Calculated properties

PBE gives BiSb (space group P21/m) (-1% uniaxial strain along [001]) a cell parameter a of 4.777 Å, a lattice parameter b of 4.466 Å, a unit cell dimension c of 6.459 Å, a crystal density of 7.993 g/cc, a mean NN distance of 2.992 Å and a minimum first-shell distance around Bi of 3.039 Å. When unstrained BiSb (R-3m) is measured, the density is 8.392 g/cm³ (284.15 K, specific gravity of Bi-Sb alloy).
PBE+D3(BJ) predicts that ordered PtS<sub>0.5</sub>Se<sub>1.5</sub> (space group Pm) has a cell parameter a of 4.787 Å, a lattice parameter b of 3.723 Å, a unit cell dimension c of 6.449 Å, a crystal density of 9.523 g/cc and a mean NN distance of 2.466 Å.
PBE gives NiAs-type ZrTe (space group P6<sub>3</sub>/mmc) a cell parameter a of 3.756 Å, a unit cell dimension c of 7.927 Å, a crystal density of 7.505 g/cc and a mean NN distance of 2.938 Å. In the lab, it shows a = 3.953, c = 6.647 Å (NiAs type, 298 K).
r²SCAN predicts that TaNbN2 (space group Imm2) has a cell parameter a of 2.946 Å, a lattice parameter b of 5.766 Å, a unit cell dimension c of 5.103 Å, a crystal density of 11.56 g/cc and a mean NN distance of 2.227 Å.
PBEsol gives Au<sub>3</sub>In<sub>5</sub>Sn<sub>3</sub>Sb (space group Amm2) (+0.75% isotropic strain within the (001) plane) a cell parameter a of 4.674 Å, a lattice parameter b of 9.838 Å, a unit cell dimension c of 13.40 Å, a crystal density of 8.852 g/cc, a mean NN distance of 2.858 Å and a minimum first-shell distance around Sb of 3.049 Å.
PBEsol predicts that BaZnOS (space group Cmcm) has a cell parameter a of 3.919 Å, a lattice parameter b of 12.78 Å, a unit cell dimension c of 6.063 Å, a crystal density of 5.486 g/cc, a mean NN distance of 2.273 Å and a minimum first-shell distance around S of 2.306 Å. As measured, BaZnOS (Cmcm) has a = 3.962, b = 12.854, c = 6.117 Å (240 K, diffraction, on the paper's own axes).
PBEsol gives Ga2NP (space group P3m1) (-0.5% biaxial strain in the (0001) plane) a cell parameter a of 3.485 Å, a unit cell dimension c of 5.854 Å, a crystal density of 4.973 g/cc, a mean NN distance of 2.060 Å, a minimum first-shell distance around N of 1.954 Å and a longest N–neighbour distance in the first coordination sphere of 2.084 Å.
PBE predicts that Hf<sub>3</sub>SnO<sub>8</sub> (space group Amm2) (+0.75% uniaxial deformation along [001]) has a cell parameter a of 3.569 Å, a lattice parameter b of 7.230 Å, a unit cell dimension c of 10.70 Å, a crystal density of 9.405 g/cc, a mean NN distance of 2.047 Å and a minimum first-shell distance around Sn of 2.047 Å.